NbTi5C6 [P-3m1], +3% uniaxial strain along [0001], other dimensions held / hybrid DFT (HSE06) / DOS within ~0.4 eV of EF 0.162 states/eV per atom / elastic strain energy 15.94 meV atom⁻¹ / tension-positive uniaxial stress 16.25 GPa
SrPt2Hg3 [P6/mmm, #191] / SevenNet-l3i5 (machine-learned potential) / elastic stiffness constant C44 27.85 GPa / Voigt-Reuss-Hill Poisson ratio ν_VRH 0.378 / longitudinal wave velocity of the polycrystalline aggregate 2.860 km s⁻¹ / transverse sound velocity vt of the polycrystalline aggregate 1.265 km s⁻¹ / ΘD (elastic) 149.1 K
o-HfO2 [Pca21, #29] / hybrid DFT (HSE06) / calculated Eg^dir 6.332 eV; vs experiment: HfO2 (monoclinic, P21/c): smallest direct gap 5.61 eV (powder, 300 K, diffuse reflectance)
NbPt2 [Immm], +2% uniaxial strain along [010] / hybrid DFT (HSE06) / mean atomic volume 15.7 Å3/atom; vs experiment: unstrained NbPt2 (Immm): volume 15.60 Å³/atom (diffraction)
ZnInGaGeN4 [Pm, #6] / hybrid DFT (HSE06) / calculated band gap 1.15 eV
Ni2Al [Cmc21], at 5 GPa / r2SCAN-L / mean atomic volume 11.5 Å3/atom
NbW [Fd-3m, #227] / hybrid DFT (HSE06) / DOS within ~0.2 eV of EF 0.613 states/eV per atom / mean magnitude of the group velocity on the Fermi surface 7.959 10⁵ m/s
KIrSe2 [R3m, #160] / DFT (r2SCAN) / ΔEf -0.77 eV atom⁻¹
CrGaV2O8 [C2/m, #12] / SevenNet-l3i5 (machine-learned potential) (remark: without LO-TO splitting) / highest-frequency Γ mode without LO–TO splitting 889 1/cm
SrNiSeO6 [P312, #149], pressurized to 4 GPa / revTPSS / mean atomic volume 12.1 Å3/atom
ZrMoSe3Te [P3m1, #156], pressurized to 4 GPa / hybrid DFT (HSE06) / DOS within ~0.2 eV of EF 0.305 states/eV per atom
Al8NP7 [P-4m2] / GFN1-xTB (tight binding) (remark: without LO-TO splitting) / highest-frequency Γ mode without LO–TO splitting 408 1/cm
Lu3Zr2N4 [P-3m1, #164] / DFT-PBEsol / lowest q = 0 optical phonon frequency ν_opt (minus sign if imaginary) 53.16 1/cm / 300 K lattice-scattering resistivity in the basal plane 39.33 μΩ-cm / e-ph resistivity at 300 K (I ∥ c) 72.81 μΩ-cm / electron-phonon coupling strength λ 0.421 / average distance an electron travels between collisions at 300 K 4.527 nm
Mg3HgSe4 [P-43m], +1.6% biaxial strain in the (111) plane / DFT-PBEsol / mean atomic volume 27.3 Å3/atom
Mg2GaBiO6 [R3, #146], biaxially strained by -1.5% in the (10-10) plane / DFT-PBEsol (remark: without LO-TO splitting) / highest-frequency Γ mode without LO–TO splitting 631 1/cm
CaPtWO6 [P312] / DFT-PBEsol / lowest q = 0 optical phonon frequency ν_opt (minus sign if imaginary) 108.5 1/cm / mean electronic dielectric constant ε∞ 5.524 / n_avg (long-wavelength limit, mean over directions) 2.350 / double refraction (ne − no) -0.628
LiKPdH2 [I4mm, #107] / DFT-PBEsol (remark: without LO-TO splitting) / highest-frequency Γ mode without LO–TO splitting 1825 1/cm
Ta3NbC2N2 [Pmm2] / PBEsol+DMFT / largest paramagnetic-state d-shell local moment at long times 0.070 μB / largest equal-time local magnetic moment of any d shell 1.638 μB / effective mass enhancement 1.024
Mg4IrCu [I422, #97], pressurized to 2.5 GPa / vdW-DF-cx (remark: without LO-TO splitting) / highest-frequency Γ mode without LO–TO splitting 326 1/cm
CrSe2 [P-3m1] / AM05+SOC / magnetic moment 0.74 μ_B/atom
Zr2TiS2Se4 [P3m1] / rVV10 / lowest q = 0 optical phonon frequency ν_opt (minus sign if imaginary) 21.84 1/cm
Ta7Pt [I4/mmm], -0.5% uniaxial strain along [100] / EAM (force field) / lowest q = 0 optical phonon frequency ν_opt (minus sign if imaginary) 83.15 1/cm
BaMgO2 [P4/nmm, #129] / SevenNet-l3i5 (machine-learned potential) / ΔEf -2.56 eV atom⁻¹
CuCd2GaSe4 [I-42m, #121] / DFT-PBEsol (remark: without LO-TO splitting) / highest-frequency Γ mode without LO–TO splitting 228 1/cm
CdO [R3m, #160] / B3LYP+SOC / calculated Eg^dir 1.352 eV; vs experiment: CdO (Fm-3m): smallest direct gap 2.22 eV (polycrystal, optical, degenerate n-type, annealed at 800 C, Burstein-shifted, photocurrent spectroscopy)
ordered Si0.5Sn0.5 [C2/c, #15] / GFN1-xTB (tight binding) / mean atomic volume 26.7 Å3/atom
ordered InAl0.5Ga0.5S3 [P1, #1] / PBEsol+D3(BJ) (remark: doubtful: it includes the strain energy of another functional's geometry) / ΔEf -0.79 eV atom⁻¹
TiIrZnAl [F-43m, #216], uniaxial strain ε = -2% along [111] / PBEsol on HSE06 bands with spin–orbit coupling / isotropic average of the electron mobility at T = 300 K 33.13 cm²/Vs / μn (∥ stress, 300 K) 33.04 cm²/Vs / mean transverse electron mobility (⊥ to the loading axis, 300 K) 33.17 cm²/Vs / hole mobility at 300 K averaged over x, y and z 100.4 cm²/Vs / longitudinal hole mobility μh (along the stress, T = 300 K) 106.1 cm²/Vs / average hole mobility perpendicular to the stress at 300 K 97.49 cm²/Vs
chalcopyrite ZnSnP2 / hybrid DFT (HSE06) / calculated Eg^dir 1.712 eV; vs experiment: band gap 1.45 eV (chalcopyrite, 300 K, direct, undoped)
HfV4Se10 [P-3m1] / r2SCAN+rVV10 / ΔEf -0.95 eV atom⁻¹
Al7As2Sb5 [R3m, #160], uniaxial strain ε = +2% along [11-20] / BEEF-vdW / calculated Eg^dir 0.370 eV
ordered HgSe0.2Te0.8 [Imm2, #44] / Stillinger-Weber (force field) (remark: without LO-TO splitting) / highest-frequency Γ mode without LO–TO splitting 202 1/cm